DFT results

Calculations on CaF2 (calcium difluoride) (space group Pnma) with r2SCAN meta-GGA yield a lattice constant a of 5.937 Å, a lattice constant b of 3.564 Å, a lattice constant c of 6.996 Å, a density of 3.503 g/cm³ and a mean distance to the nearest neighbour of 2.318 Å. Experiment gives it a = 6.018, b = 3.614, c = 7.023 Å (single crystal, single-crystal X-ray diffraction, on the paper's own axes). Experiment gives CaF2 (Fm-3m) a density of 3.18 g/cm³ (natural).